DFT results

We ran DFT-r2SCAN on Zn2SiSe4 (I-4) and found that its calculated least direct gap is 2.27 eV.

We ran r2SCAN+D4 on ZnN₂H₄Te (P2₁, #4) and found that its volume is 12.9 Å³/atom. Measurements on it find a volume of 13.15 Å³/atom (293 K, diffraction).

When the (001) surface of AuCd-type PtMo is calculated with DFT-r2SCAN, the surface energy is 2.38 J/m2.

We ran DFT-r2SCAN on Mg2Zr2Ti (I4/mmm) and found that its volume is 21.8 Å³/atom.

We ran r2SCAN+rVV10 on Cr₃RbO₈ (C2/m, #12) and found that its largest atomic moment is 2.21 μB, its magnetisation is 0.00 T and its lead of parallel spins over the best other order is -11 meV per magnetic atom.

When (H3O)4AgHfF12 (P-1) is calculated with r2SCAN+rVV10, the formation energy is -1.75 eV/atom.

When AgCa₂SbO₆ (P2₁/m, #11) is calculated with DFT-r2SCAN, the formation energy is -1.96 eV/atom.

When yavapaiite-type BaSnP₂O₈ is calculated with DFT-HSE06, the calculated least direct gap is 6.15 eV, the calculated band gap with spin-orbit coupling is 5.97 eV, the density is 4.29 g/cm³ and the energy above competing phases is -26 meV/atom. In experiments on it, the optical gap is 3.65 eV (UV absorption edge, UV-Vis absorption) and the density is 4.369 g/cm³ (single crystal, 298 K, X-ray density, single-crystal X-ray diffraction).

When Ti₅Ge₄ (P2₁/c, #14) (without spin polarization) is calculated with DFT-r2SCAN, the volume is 16.0 Å³/atom.

We ran the study of a defect (r2SCAN, against HSE06's band edges) on Cr on Bi's site in Bi12SnO20 (I23) and found that its defect's formation energy in mid-gap, under the growth that favours it is 1.65 eV and its defect's formation energy in mid-gap on its cheapest site, under the growth that favours it is 1.65 eV.

We ran r2SCAN+rVV10 on the (001) surface of Ta₅Te₂ (I4/mmm, #139) and found that its surface energy is 0.26 J/m2.

We ran DFT-r2SCAN on Ag2GaAlSe4 (I-4) and found that its density is 5.27 g/cm³, its energy above competing phases is 1 meV/atom and its cohesive energy is 3.42 eV/atom.

When the (001) surface of Ti4NiAg (P4/mmm) is calculated with BEEF-vdW, on RPBE's structures, the adsorption energy of O by BEEF-vdW is -3.51 eV.

We ran the study of doping limits (r2SCAN, against HSE06's band edges) on wurtzite-stannite HgCu₂GeS₄ (Pmn2₁, #31) and found that its n-type doping limit below the conduction-band bottom is 0.33 eV and its p-type doping limit above the valence-band top is 0.18 eV.

When InZn₆AgTe₈ (P-42m, #111) is calculated with r2SCAN+rVV10, the bulk modulus is 50 GPa.

When the (11-20) surface of wurtzite ZnS (P63mc) is calculated with DFT-r2SCAN, the adsorption energy of whole H2 in r2SCAN is -0.06 eV.

We ran DFT-HSE06 on GaSr₆N₅ (P6₃/mcm, #193) and found that its calculated band gap is 1.18 eV.

When SnHPO3 (P21/c) is calculated with r2SCAN+rVV10, the volume is 14.1 Å³/atom. In the lab, SnHPO3 (Cc) shows a volume of 14.62 Å³/atom (295 K, diffraction).

We ran the study of a defect (r2SCAN+rVV10, against HSE06's band edges) on Te on Se's site in ScInSe2 (R-3m) and found that its defect's formation energy in mid-gap, under the growth that favours it is 0.39 eV.

When the (103) surface of InCa₃P₃ (Pnma, #62) is calculated with DFT-r2SCAN, the surface energy is 0.83 J/m2.

We ran RPBE on the (101) surface of Sn₄SbSe₇ (Cm, #8) and found that its surface energy is 0.01 J/m2.

We ran the study of doping limits (r2SCAN+rVV10, against HSE06's band edges) on CuScTe2 (C2/m) and found that its n-type doping limit below the conduction-band bottom is 0.718 eV and its p-type doping limit above the valence-band top is -0.55 eV.

When the (001) surface of NiLa₃ (Pnma, #62) (without spin polarization) is calculated with r2SCAN+rVV10, the work function is 3.07 eV.

When the (010) surface of Al₃Fe₃Mn₂ (Cm, #8) is calculated with DFT-r2SCAN, the work function is 4.46 eV.

When the (011) surface of PtPd₂P (Pnma, #62) is calculated with DFT-r2SCAN (remark: on (011), with the saddle 0.33 eV below the gas), the barrier to splitting gaseous H2S in r2SCAN is 0.00 eV.

When the (11-20) surface of CeAgZnAs2 (P3m1) is calculated with r2SCAN+rVV10, the surface energy is 0.95 J/m2.

When the (01-11) surface of W₁₈CoZn₁₇N₃₆ (P-3m1, #164) is calculated with DFT-r2SCAN (remark: perhaps lowered by a distortion), the surface energy is 2.29 J/m2.

We ran DFT-r2SCAN on V₃Ti₂C₄ (C2/m, #12) and found that its volume is 10.3 Å³/atom.

We ran RPBE on the (210) surface of CuZrGe (Pnma, #62) and found that its adsorption energy of H by RPBE is -0.45 eV.

We ran DFT-r2SCAN on the (101) surface of Cu₅S₄ (I-42m, #121) and found that its surface energy is 0.59 J/m2.

We ran BEEF-vdW on Hf₅Sc (P-62m, #189) and found that its magnetic moment is 0.00 μB/atom.

We ran G0W0@r2SCAN on magnesium triflate (R-3, #148) and found that its calculated band gap by G0W0 is 11.27 eV.